{"formula": "wurtzite AlN", "sg": "No. 186", "xc": "MS2", "electron effective mass m* [mₑ]": 0.29}
{"formula": "orthorhombic NiFe2", "sg": "No. 63", "measured": "NiFe2 (alloy, Fm-3m): Debye temperature = 372.7 K (from elastic constants, from ultrasonic elastic constants at 298 K)", "xc": "MEAM (force field)", "remark": "doubtful: it relaxed to a cell whose proportions differ from the given one's by over 8%", "polycrystalline shear wave velocity [km s⁻¹]": 2.445, "Θ_D (elastic) [K]": 362.1}
{"formula": "trigonal GeTa2C2Sn", "sg": "No. 156", "case": "+1% biaxial strain in (0001), no Poisson relaxation", "xc": "LDA", "average nearest-neighbor distance [angstrom]": 2.166, "shortest center-to-vertex distance in the C coordination polyhedron [angstrom]": 2.031, "first-shell C bond distance (max.) [angstrom]": 2.132}
{"formula": "trigonal ordered Mg0.5Zn0.5O", "sg": "No. 156", "case": "at 1.5 gigapascals", "measured": "Mg0.5Zn0.5O (alloy): band gap = 4.5 eV (film, metastable solid solution)", "xc": "PBEsol+U", "calculated E_g [eV]": 2.18}